According to PBEsol, VTaO5 [P2/m, #10] has an average distance from V to its 5 nearest neighbors of 1.807 Å.
At the PBEsol level, HfLa2BaO6 [P21/c, #14] shows a computed lowest direct bandgap of 3.742 eV.
At the PBE level, β-Si3N4 shows a computed lowest direct bandgap of 4.489 eV. Measurements on Si3N4 (cubic spinel, Fd-3m) find a band gap of 4.8 eV (powder, soft X-ray absorption and emission spectroscopy).
At the r2SCAN level, Co2NiPt2CuAl6 [Pmm2] shows a DOS within ~0.4 eV of E_F of 0.251 states/eV per atom, a DOS spin polarization near E_F of 11.29 % and a largest single-site spin moment (m_max) of 1.030 μB.